Computed values

[PBE] BiSbS3 (Pnma) (remark: doubtful: it includes the strain energy of another functional's geometry): energy of formation = -0.29 eV/atom
[PET-MAD-S 1.6 (machine-learned potential)] tetragonal CuNaSe (P4/nmm, #129), uniaxially strained by -1.2% along [110]: volume = 18.5 Å³/atom; vs experimental value: unstrained CuNaSe (P4/nmm): volume = 19.11 Å³/atom (diffraction)
[PBE] tetragonal HgPPt₅ (P4/mmm, #123), +2.4% (001) biaxial strain: strain normal to the (001) plane = -2.526 %
[SevenNet-0+D3(BJ) (machine-learned potential)] triclinic CuH₁₂N₂O₆Pb (P-1, #2) (remark: without LO-TO splitting): top optical phonon = 3448 cm-1
[PBE] tetragonal AuIn₄ (I4/mmm, #139): density of states within about 0.2 eV of the Fermi level = 0.411 states/eV per atom
[SevenNet-l3i5 (machine-learned potential)] CdSnO3 (C2/m): volume = 14.3 Å³/atom
[CHGNet 0.3.0 (machine-learned potential)] cubic Cs₂F₆Si (Fm-3m, #225), external pressure of 2.5 GPa: lowest optical phonon at the zone centre (negative if imaginary) = 61.95 cm⁻¹
[GW (G0W0@PBE)] monoclinic ordered AlSe₀.₂₅S₀.₇₅ (Pm, #6): calculated smallest direct gap = 2.910 eV
[PBEsol] rhombohedral CaCl₃Hg (R3c, #161): density = 4.169 g/cm³, mean distance to the nearest neighbour = 2.761 Å, lattice constant a = 7.052 Å, lattice constant c = 19.25 Å, mean distance from the Cl site to its first shell of neighbours = 2.737 Å
[GFN1-xTB (tight binding)] WS2, sheet, +2% biaxial strain in its plane (remark: without LO-TO splitting): top optical phonon = 436 cm-1
[PBE] cubic ordered Si₀.₅Sn₀.₅ (Pm-3m, #221): density of states within about 0.2 eV of the Fermi level = 0.560 states/eV per atom, mean Fermi velocity = 13.52 10⁵ m/s, energy relative to the Amm2 structure = 125.3 meV/atom
[PBEsol] Se (Pmc21), at 4 GPa: density of states within about 0.2 eV of the Fermi level = 0.424 states/eV per atom, enthalpy relative to the P3221 structure = 57.15 meV/atom
[WC] orthorhombic CdO₂Pd (Pmna, #53) (remark: doubtful: it includes the strain energy of another functional's geometry): energy of formation = -0.71 eV/atom
[bond-order (force field)] wurtzite GaAs (P63mc): bulk modulus = 75 GPa; vs experimental value: GaAs (cubic, F-43m): bulk modulus = 75 GPa
[PBEsol] rhombohedral GaInS₃ (R3c, #161), -3% (0001) biaxial strain: volume = 19.1 Å³/atom
[PBE] tetragonal Al₃Zr (I4/mmm, #139), keeping the TiAl₃ lattice: lowest optical phonon at the zone centre (negative if imaginary) = 160.0 cm⁻¹
[PBEsol] CsCl-type CoTi (remark: doubtful: the run may have ended in a false, metastable or unconverged electronic or spin state): density of states within about 0.2 eV of the Fermi level = 1.435 states/eV per atom, mean Fermi velocity = 3.076 10⁵ m/s, largest spin moment on one atom = 0.000 μB
[LDA] hexagonal Co₅Cu (P-6m2, #187), -1.5% (0001) biaxial strain: density of states within about 0.2 eV of the Fermi level = 0.864 states/eV per atom, spin polarisation near the Fermi level = -58.60 %, largest spin moment on one atom = 1.570 μB
[PET-OMat-S (machine-learned potential)] rhombohedral Al₈BC₅ (R-3m, #166): volume = 12.0 Å³/atom
[r2SCAN] rhombohedral MgN₂Sn (R3m, #160): bulk modulus = 129 GPa
[LDA] trigonal Hg₂Se₃Te₃Zn₄ (P3m1, #156), +6.75% [11-20]/[0001] shear strain: calculated band gap = 0.00 eV
[MACE-MPA-0+D3(BJ) (machine-learned potential)] InAlPSb (R3m): volume = 27.0 Å³/atom
[revTPSS] tetragonal AgCo₂Ni (P4mm, #99) (remark: doubtful: it includes the strain energy of another functional's geometry): energy of formation = 0.22 eV/atom
[optB88-vdW] hexagonal HfSe₂ (P6₃/mmc, #194): bulk modulus = 37 GPa